Calculated properties

HSE06 hybrid DFT gives monoclinic nickel diphosphide a calculated direct band gap of 1.50 eV. Experiment gives NiP2 (C2/c) an optical gap of 0.73 eV (298 K).
HSE06 hybrid DFT predicts that Dy₃Au₃Sb₄ in I4̄3d (remark: 4f levels left out) has a calculated direct band gap of 1.13 eV.
HSE06 hybrid DFT predicts that AcGaO3 in Pm-3m has a calculated direct band gap of 5.13 eV, a crystallographic density Dx of 9.40 g/cm³ and a formation energy ΔEcp relative to the most competing phases of -5 meV per atom.
HSE06+D3 gives Sc₂TeSe₂ in Fddd a calculated direct band gap of 0.52 eV, a calculated band gap including spin-orbit coupling of 0.38 eV, a crystallographic density Dx of 5.06 g/cm³ and a formation energy ΔEcp relative to the most competing phases of 18 meV per atom.
HSE06 hybrid DFT gives CuCd2AlTe4 in I-42m a calculated direct band gap of 1.83 eV and a calculated band gap including spin-orbit coupling of 1.57 eV.
HSE06 hybrid DFT predicts that BaZn₂O₃ in Cmc2₁ has a calculated direct band gap of 3.54 eV, a calculated band gap including spin-orbit coupling of 3.54 eV, a crystallographic density Dx of 5.81 g/cm³ and a formation energy ΔEcp relative to the most competing phases of 9 meV per atom.
HSE06 hybrid DFT gives CuHg₂InS₄ in Pmn2₁ a calculated direct band gap of 0.75 eV and a calculated band gap including spin-orbit coupling of 0.74 eV.
r²SCAN+rVV10 gives LiCeZnAs₂ in P3m1 a calculated direct band gap of 0.42 eV.
HSE06 hybrid DFT predicts that thallic fluoride in Pnma has a calculated direct band gap of 3.34 eV and a calculated band gap including spin-orbit coupling of 3.30 eV.
HSE06 hybrid DFT predicts that CaY2Te4 in P2/m has a calculated direct band gap of 1.28 eV, a calculated band gap including spin-orbit coupling of 0.97 eV, a crystallographic density Dx of 4.97 g/cm³ and a formation energy ΔEcp relative to the most competing phases of 10 meV per atom.
HSE06 hybrid DFT predicts that BiMg₂O₄ in P222₁ has a calculated direct band gap of 2.02 eV.
HSE06 hybrid DFT gives Li2BaTa2O7 in I4/mmm a calculated direct band gap of 4.05 eV.
HSE06 hybrid DFT gives LiBeP in F4̄3m a calculated direct band gap of 3.56 eV, a crystallographic density Dx of 2.04 g/cm³ and a formation energy ΔEcp relative to the most competing phases of 86 meV per atom. Measurements on LiBeP (anti-PbFCl type, P4/nmm) find a density of 1.98 g/cm³.
HSE06+D3 gives ordered CdTe₀.₈Se₀.₂ in P3m1 a calculated direct band gap of 1.23 eV, a calculated band gap including spin-orbit coupling of 0.94 eV, a crystallographic density Dx of 5.92 g/cm³ and a formation energy ΔEcp relative to the most competing phases of 16 meV per atom. Experiment gives CdTe0.8Se0.2 (alloy, F-43m) a band gap of 1.43 eV (photoluminescence).
HSE06 hybrid DFT predicts that K₂AgVSe₄ in Fddd has a calculated direct band gap of 2.00 eV.
HSE06 hybrid DFT predicts that MgSb₂Se₄ in Cmc2₁ has a calculated direct band gap of 1.75 eV and a calculated band gap including spin-orbit coupling of 1.53 eV.
HSE06 hybrid DFT predicts that spinel Lu₂CdS₄ has a calculated direct band gap of 2.13 eV and a calculated band gap including spin-orbit coupling of 2.07 eV. Experimentally, it has a band gap of 2.5 eV (powder, 300 K, optical).
HSE06 hybrid DFT gives Sb₂Te₂S in R3̄m a calculated direct band gap of 0.50 eV.
r2SCAN meta-GGA predicts that lithium trivanadate in P2₁/m has a calculated direct band gap of 2.24 eV.
HSEsol gives Rb₃CdI₅ in I4/mcm a calculated direct band gap of 3.77 eV, a calculated band gap including spin-orbit coupling of 3.47 eV, a crystallographic density Dx of 4.27 g/cm³ and a formation energy ΔEcp relative to the most competing phases of 15 meV per atom.
HSE06 hybrid DFT gives Ca2ZnAsN in P21/m a calculated direct band gap of 1.65 eV and a calculated band gap including spin-orbit coupling of 1.45 eV.
HSE06 hybrid DFT predicts that CuHgInTe₃ in I4̄2d has a calculated direct band gap of 0.64 eV and a calculated band gap including spin-orbit coupling of 0.38 eV.
HSE06 hybrid DFT predicts that Sr₂CaTeO₆ in P2₁/c has a calculated direct band gap of 5.57 eV, a crystallographic density Dx of 5.24 g/cm³ and a formation energy ΔEcp relative to the most competing phases of -32 meV per atom.
HSE06 hybrid DFT gives Ba3SiO5 in I4/mcm a calculated direct band gap of 5.00 eV.
HSE06+D3 gives Ag₂HgSiTeS₃ in Cm a calculated direct band gap of 1.44 eV, a calculated band gap including spin-orbit coupling of 1.20 eV, a crystallographic density Dx of 5.98 g/cm³ and a formation energy ΔEcp relative to the most competing phases of 71 meV per atom.
HSE06 hybrid DFT predicts that K₂MgGeTe₄ in I4̄2m has a calculated direct band gap of 1.43 eV and a calculated band gap including spin-orbit coupling of 1.19 eV.
HSE06 hybrid DFT gives BeIn₂SiN₄ in I4̄ a calculated direct band gap of 2.95 eV and a calculated band gap including spin-orbit coupling of 2.92 eV.
HSE06 hybrid DFT predicts that AgIn₃P₂Te₂ in P4̄m2 has a calculated direct band gap of 0.68 eV and a calculated band gap including spin-orbit coupling of 0.53 eV.
HSE06 hybrid DFT gives Zn₃Mn₉O₁₆ in P4̄m2 a calculated direct band gap of 2.92 eV, a crystallographic density Dx of 5.14 g/cm³ and a formation energy ΔEcp relative to the most competing phases of 1 meV per atom.
HSE06 hybrid DFT gives rhodium diarsenide in P2₁/c a calculated direct band gap of 0.76 eV and a calculated band gap including spin-orbit coupling of 0.67 eV. Experiment gives RhAs2 (P21/c) an optical gap of 1.15 eV (300 K, direct) and an optical gap of 1.15 eV (powder, 298 K, diffuse reflectance).
HSE06 hybrid DFT predicts that CaCu₂SnSe₄ in I4̄ has a calculated direct band gap of 1.00 eV and a calculated band gap including spin-orbit coupling of 0.93 eV.
HSE06 hybrid DFT predicts that CdCrO4 in Cmcm has a calculated direct band gap of 3.53 eV and a calculated band gap including spin-orbit coupling of 3.53 eV.